We ran PBEsol on AgKO2 (C2/m, #12) and found that its volume is 16.2 Å³ per atom.
We ran HSE06 on beta-diniobium carbide (P-31m, #162) and found that its volume is 13.8 Å³ per atom.
When Pb5S4Te (P3m1, #156) is calculated with PBEsol, the volume is 34.1 Å³ per atom.
When As2Mg3PRbZn (Pmm2, #25) is calculated with PBEsol, the volume is 23.8 Å³ per atom.
We ran SevenNet-l3i5 (machine-learned potential) on NaZnAsO4 (I-4) and found that its volume is 15.2 Å³ per atom.
We ran r²SCAN on Al8C2S7O (Cm) and found that its volume is 18.6 Å³ per atom.
When As2GaIn3P2 (Pmm2, #25) is calculated with r²SCAN+D3(BJ)-ATM, the volume is 25.3 Å³ per atom.
When YZn2 (P-62m, #189) is calculated with SCAN+rVV10, the volume is 19.2 Å³ per atom.
When NbTa2W2 (I4mm, #107) is calculated with HSE12s, the volume is 17.0 Å³ per atom.
We ran PBEsol on Ba2CuO3 (Immm) and found that its volume is 16.5 Å³ per atom.
When MnGeF6 (P-1) is calculated with PBEsol, the volume is 13.3 Å³ per atom.
We ran r²SCAN on Cs2F4Sr (I4/mmm, #139) (external pressure of 1 GPa) and found that its volume is 23.3 Å³ per atom.
We ran PET-OMat-S+D3(BJ) (machine-learned potential) on Al2Br4ClI (P1, #1) and found that its volume is 28.0 Å³ per atom.
We ran r²SCAN+D4 on CuInSSe (I212121, #24) and found that its volume is 22.6 Å³ per atom.
We ran r²SCAN on CaIr2PSi (I4mm, #107) and found that its volume is 16.2 Å³ per atom.
When BaIrO2 (Cmcm, #63) is calculated with MACE-MPA-0 (machine-learned potential), the volume is 17.4 Å³ per atom.
We ran HSE06 on CoLaP (I41md, #109) ((001)-plane biaxial strain: +1.6%) and found that its volume is 18.9 Å³ per atom.
When CCaNi (P42/mmc, #131) is calculated with PET-OMat-S (machine-learned potential), the volume is 16.0 Å³ per atom.
We ran r²SCAN on BaGe2Pd (R-3m, #166) and found that its volume is 23.9 Å³ per atom.
When SbTe5 (P2/m, #10) is calculated with HSE06, the volume is 32.6 Å³ per atom.
In experiments on WS2 (P63/mmc), the volume is 17.68 Å³/atom (diffraction). When 2H-WS2 (P63/mmc) is calculated with LDA, the volume is 17.0 Å³ per atom.
We ran r²SCAN+rVV10 on S2SnZn (P63mc, #186) and found that its volume is 23.3 Å³ per atom.
As measured, Ag2Te (P21/c) has a volume of 22.56 Å³/atom (297 K, diffraction). We ran r²SCAN+D3(BJ)-ATM on silver telluride (P212121, #19) and found that its volume is 22.8 Å³ per atom.
Measurements on Ga2S3 (Cc) find a volume of 21.34 Å³/atom (294 K, diffraction). We ran r²SCAN on gallium(III) sulfide (Fddd, #70) and found that its volume is 19.1 Å³ per atom.